First-principles data

Formula	Symmetry	Case	Method	Remark	Result	experimental value
H₄NiO₂I₂	Pmna	P = 2.5 GPa	TASK	-	maximum site-projected spin moment 1.543 μB; median photon energy hν for optical transitions 8.467 eV	-
titanium phosphide	Fm-3m	-	PBEsol	-	elastic stiffness c44 55.97 GPa; Poisson's ratio νH in the Hill approximation 0.256; longitudinal sound velocity vl (polycrystalline) 7.761 km s⁻¹; vt (polycrystal) 4.443 km s⁻¹; Debye temperature from elastic wave velocities 596.2 K	-
C2H4N2Te2	P21/c	on the lattice of C2H4N2Se2	CAM-B3LYP	-	theoretical lowest direct bandgap 4.220 eV	-
Mn₄Pt₂CuAg	C222	-	PBEsol+DMFT	-	largest paramagnetic-state d-shell local moment at long times 3.683 μB; max. d-shell μ_inst 3.814 μB	-
Y3Si2C2	I4/mmm	-	PBEsol	-	frequency of the lowest Γ-point optical mode (negative values denote imaginary frequencies) 67.02 1/cm	-
Mo₈Cr	I4/mmm	(001) biaxial strain, ε = -1%	r2SCAN	-	theoretical Eg 0.0 eV	-
ZnAlInS₂Te₂	C2	-	PBEsol	-	orientationally averaged effective hole mass (harmonic average) 0.294 m_0	-
Bi₂Ge₃O₉	P6₃/m	(0001)-plane biaxial strain: +1.5%, cell clamped out of plane	r2SCAN	-	mean nearest-neighbour distance 1.805 angstrom; minimum first-shell coordination distance d_min of Ge 1.741 angstrom; d_max from Ge to its first coordination shell 1.781 angstrom	-
CrFePt₆	P4/mmm	-	MACE-MPA-0 (machine-learned potential)	-	cell volume per atom 15 Å3/atom	-
Ta₃Pd	Cmcm	-	PET-OMat-S (machine-learned potential)	-	frequency of the lowest Γ-point optical mode (negative values denote imaginary frequencies) 60.20 1/cm	-
B2 TiRu	Pm-3m	-	AM05	-	bulk modulus B 238 GPa	-
Ti₃TaMg₂C₂	P3m1	-	PET-MAD-S 1.6 (machine-learned potential)	-	Voigt–Reuss–Hill shear modulus 70.66 GPa; aggregate Young's modulus Y (VRH) 175.1 GPa; elastic stiffness c11 236.9 GPa; elastic stiffness c12 54.64 GPa; elastic stiffness c13 55.53 GPa; elastic stiffness c33 202.5 GPa	-
hexagonal cadmium sulfide	-	(10-10) biaxial strain, ε = +2%	AM05	-	theoretical lowest direct bandgap 1.018 eV	unstrained CdS (P63mc): band gap 2.42 eV
V₄CrMo	Cmmm	-	PBEsol	-	Debye temperature from elastic wave velocities 406.5 K	-
Nb₂V₃Fe	R-3m	(0001) biaxial strain, ε = -1.6%	LDA	-	theoretical Eg 0.0 eV	-
Ru₇Rh₂Ni	P3m1	-	HISS	-	theoretical Eg 0.0 eV	-
ditungsten carbide	Pnma	-	GAM	-	density of states within about 0.4 eV of the Fermi energy 0.466 states/eV per atom	-
rock-salt SnTe	Fm-3m	-1.6% uniaxial strain along [001]	HSE12	-	cell volume per atom 31 Å3/atom	unstrained SnTe (Fm-3m): volume 31.45 Å³/atom (diffraction)
Bi₃NbO₇	C222₁	(010) biaxial strain, ε = +2.4%	r2SCAN	-	strain energy per atom 10.74 meV per atom; average of the two in-plane principal stresses (tension taken as positive) 4.926 GPa	-
Mg₂GaVO₆	R3	-	SevenNet-l3i5 (machine-learned potential)	-	elastic stiffness c44 52.92 GPa; Poisson's ratio νH in the Hill approximation 0.329; longitudinal sound velocity vl (polycrystalline) 7.302 km s⁻¹; vt (polycrystal) 3.689 km s⁻¹; Debye temperature from elastic wave velocities 564.5 K	-
Y₂BiO₂	I4/mmm	+3.6% strain along [100], no Poisson relaxation	r2SCAN	-	theoretical Eg 0.0 eV	unstrained Y2BiO2 (I4/mmm): band gap 0 eV (a metal, no gap)
Rb4ZrTiAs4	I222	on the lattice of Rb4ZrTiSb4	PBEsol	-	Debye temperature from elastic wave velocities 126.5 K	-
As₄Se₂S₃	C2/c	-	PBEsol+D3	doubtful	orientationally averaged effective hole mass (harmonic average) 0.629 m_0	-
TaVO₅	Pmc2₁	(001) biaxial strain, ε = +3%	PET-OMAD-S+D3(BJ) (machine-learned potential)	-	cell volume per atom 15 Å3/atom	unstrained TaVO5 (Pnma): volume 16.19 Å³/atom (diffraction)